Calculations on hexagonal GeO2 with r2SCAN+rVV10 yield an a-axis length of 4.924 angstrom and a lattice parameter c of 5.650 angstrom. In experiments on it, a = 4.99, c = 5.65 Å (α, quartz type (C8)).

Calculations on marcasite-type RuSb2 [Pnnm] with BLYP yield an a-axis length of 6.105 angstrom, a b-axis lattice constant of 6.878 angstrom and a lattice parameter c of 3.334 angstrom. When it is measured, a = 5.951, b = 6.674, c = 3.179 Å (diffraction, on the paper's own axes).

With HSE06 hybrid DFT, we obtain for Na2MnGe2Se6 [I4/mcm, No. 140] an a-axis length of 8.060 angstrom and a lattice parameter c of 19.164 angstrom. Experimentally, it has a = 7.772, c = 19.077 Å (153 K, diffraction).

With MS2, we obtain for NbRh3 [Pm-3m, No. 221] an a-axis length of 3.853 angstrom. In the lab, NbRh3 (Pm-3m) shows a = 3.865 Å (L1_2).